Compound & Symmetry & System & Theory & Calculated band gap E$_g$ [eV] & experiment \\
\hline
monoclinic GePbS$_3$ & #14 & 2D slab, layer count 2 & HSE06@PBE & 2.7 & bulk GePbS3 (monoclinic, P21/c): band gap 2.57 eV \\
V4GaS8 & F-43m & (001) surface, 9.6 Å film & DFT (PBEsol) & 0.0 & bulk V4GaS8 (cubic lacunar spinel, F-43m): band gap 0.26 eV (single crystal, 300 K, infrared reflectivity) \\
B1 aluminum nitride(110) slab & - & slab thickness = 11.5 Å & DFT (PBEsol) & 1.2 & bulk AlN (2H, P63mc): band gap 6.2 eV (300 K) \\
monoclinic ordered W$_{0.5}$Mo$_{0.5}$Se$_{0.5}$Te$_{1.5}$ & #6 & - & PBE0@PBE & 1.8 & - \\